With GGA-PBEsol, we obtain for SnZrSi₆C₄Ge₄ in Amm2, no. 38 an atomic volume of 16.1 Å3/atom.

With GGA-PBEsol, we obtain for Gd₂B₃C₂ in Cmmm, no. 65 (-0.75% [001] uniaxial strain) an atomic volume of 12.0 Å3/atom.

Experimentally, RuV (Pm-3m) at ambient pressure has a volume of 13.37 Å³/atom (diffraction). Calculations on CsCl-type RuV (under 8 GPa pressure) with PET-OMat-S (machine-learned potential) yield an atomic volume of 13.1 Å3/atom.

Calculations on Ni₆PdGe₄ in P3m1, no. 156 with r²SCAN yield an atomic volume of 12.9 Å3/atom.

Measurements on Lu2Si2O7 (C2/m) at ambient pressure find a volume of 12.51 Å³/atom (293 K, diffraction). With GGA-PBEsol, we obtain for Lu2Si2O7 in C2/m (at 3 GPa) an atomic volume of 12.3 Å3/atom.

With rev-vdW-DF2, we obtain for Cl₃F in Cmc2₁, no. 36 an atomic volume of 23.1 Å3/atom.

Measurements on unstrained MnNiSb (F-43m) find a volume of 17.35 Å³/atom (diffraction). With PET-OMat-S (machine-learned potential), we obtain for C1b MnNiSb ((001) biaxial strain, ε = +1.5%) an atomic volume of 17.5 Å3/atom.

Calculations on FeSnNi6 in P4/mmm with r²SCAN yield an atomic volume of 11.7 Å3/atom.

Calculations on RhNaS₂ in P3̄m1, no. 164 with r2SCAN-L yield an atomic volume of 17.8 Å3/atom.

With r²SCAN, we obtain for FeCaTeO₆ in P312, no. 149 (magnetic configuration: parallel) (remark: doubtful: the cell isn't fully relaxed) an atomic volume of 12.3 Å3/atom.

With EAM (force field), we obtain for NiAgCu6 in Pmm2 (+1% biaxial strain in the (010) plane) an atomic volume of 12.8 Å3/atom.

With GGA-PBEsol, we obtain for Ti₂LaBaN₅ in P4/mmm, no. 123 (+1% [001] uniaxial strain) an atomic volume of 14.0 Å3/atom.

Calculations on SrNiPdGaSi in Pma2 with r²SCAN yield an atomic volume of 17.9 Å3/atom.

With r²SCAN, we obtain for Al₂NiRu₄Ti in R3̄m, no. 166 an atomic volume of 13.2 Å3/atom.

Calculations on PdY₈ in P6̄2m, no. 189 with MEAM (force field) yield an atomic volume of 30.8 Å3/atom.

Calculations on Mg2HgZnTe4 in P3m1 with WC yield an atomic volume of 32.3 Å3/atom.

Calculations on Sc₅SiSeS₃ in Cm, no. 8 ((010) biaxial strain, ε = -1.2%) with GGA-PBEsol yield an atomic volume of 17.7 Å3/atom.

Calculations on GaTi₄S₈ in F4̄3m, no. 216 with GGA-PBEsol yield an atomic volume of 18.3 Å3/atom.

Calculations on Si5GeSn4 in R3m (-0.5% biaxial strain in the (10-10) plane) with r²SCAN yield an atomic volume of 25.8 Å3/atom.

With MACE-MPA-0 (machine-learned potential), we obtain for Sn3ZrO in Pm-3m an atomic volume of 20.7 Å3/atom.

When NbO2 (I41/a) is measured, the volume is 11.68 Å³/atom (diffraction). With HSE, we obtain for alpha-NbO2 in I41/a an atomic volume of 11.6 Å3/atom.

Calculations on Bi₂Eu₂Yb₂O in I4/mmm, no. 139 ((001) biaxial strain, ε = +3%) with MACE-MPA-0 (machine-learned potential) yield an atomic volume of 29.2 Å3/atom.

With PET-MAD-S 1.6 (machine-learned potential), we obtain for Sc₄S₃ in Cmmm, no. 65 an atomic volume of 19.2 Å3/atom.

With r²SCAN, we obtain for NiCo₂Ti₃ in C2/c, no. 15 (-2.25% [001] uniaxial strain) an atomic volume of 13.1 Å3/atom.